Computed values

β-TaBiO4 by HSE06 => calculated bandgap 4.20 eV; vs measured: band gap 2.77 eV (powder, UV-visible diffuse reflectance)
orthorhombic Ga2CsGe3SiTe2 (Amm2, No. 38) by r2SCAN => calculated bandgap 0.00 eV
hexagonal ScCsS2 (P6_3/mmc, No. 194) by G0W0 with spin-orbit coupling => calculated bandgap 3.28 eV
orthorhombic CaLiP (Pnma, No. 62) by HSE06+D3 => calculated bandgap 1.82 eV
monoclinic K2NbO4H (P2_1, No. 4) by r2SCAN => calculated bandgap 2.42 eV
monoclinic TaAcO4 (C2/c, No. 15) by HSE06 => calculated bandgap 5.89 eV
α-PbO2-type ZnF2 by GW (G0W0 from r2SCAN) => calculated bandgap 8.06 eV; vs measured: ZnF2 (P42/mnm): band gap 7.0 eV
SbClF2 (Cm) by HSE06+D3 => calculated bandgap 5.56 eV
Ti2O3(TeO3) (P31m) by r2SCAN => calculated bandgap 2.37 eV
tetragonal BiAcO2Te (I4mm, No. 107) by r2SCAN+rVV10 => calculated bandgap 1.01 eV
monoclinic Sc2YSe3Cl3 (P2/c, No. 13) by DD-r2SCANH with spin-orbit coupling => calculated bandgap 3.12 eV
cubic Li2NaSb (Fm-3m, No. 225) by DD-r2SCANH with spin-orbit coupling => calculated bandgap 1.48 eV
rhombohedral SrSb2O6 (R32, No. 155) by HSE06 => calculated bandgap 2.07 eV; vs measured: SrSb2O6 (P-31m): band gap 5.0 eV (powder, optical)
orthorhombic Hf2Sc2O7 (Amm2, No. 38) by HSE06 => calculated bandgap 5.02 eV
rhombohedral ZrScLi2N3 (R3m, No. 160) by HSE06 => calculated bandgap 2.30 eV
tetragonal Pb2CsCl5 by HSE06 => calculated bandgap 4.79 eV; vs measured: optical gap 4.46 eV (powder, diffuse reflectance onset)
Ba2H3Cl (P-3m1) by HSE06 => calculated bandgap 2.99 eV
monoclinic CsLaS2O8 (P2_1/c, No. 14) by r2SCAN => calculated bandgap 5.28 eV
orthorhombic FeAs2P2 (C222_1, No. 20) by HSE06 => calculated bandgap 1.52 eV
cubic KF (Pm-3m, No. 221) by r2SCAN => calculated bandgap 7.73 eV; vs measured: KF (rocksalt, Fm-3m): band gap 10.7 eV
tetragonal NbBO4 (I-4, No. 82) by r2SCAN => calculated bandgap 4.96 eV
rhombohedral HgSrS2 (R-3m, No. 166) by HSE06 => calculated bandgap 3.17 eV
trigonal Bi2AcLi3 (P-3m1, No. 164) by HSE06 => calculated bandgap 0.56 eV
triclinic Nb3Ba4KS12 (P1, No. 1) by r2SCAN => calculated bandgap 2.77 eV
rhombohedral Al2ZnGeO6 (R3, No. 146) by HSE06 => calculated bandgap 5.65 eV
orthorhombic KGe2SiP3 (Pmc2_1, No. 26) by HSE06 => calculated bandgap 2.20 eV
Ba2PdZrO6 (Fm-3m) by r2SCAN => calculated bandgap 1.46 eV
Ba2SrN3H3 (I4mm) by HSE06 => calculated bandgap 2.73 eV
Cs2AuNbS4 (P21/m) by r2SCAN+rVV10 => calculated bandgap 2.07 eV
tetragonal KRbCs2Cl4 (P4/mmm, No. 123) by HSE06 => calculated bandgap 6.52 eV
orthorhombic ZnMgK2P2 (Ibam, No. 72) by r2SCAN+rVV10 => calculated bandgap 1.61 eV
orthorhombic Pd5ScH4 (Cmmm, No. 65) by r2SCAN => calculated bandgap 0.00 eV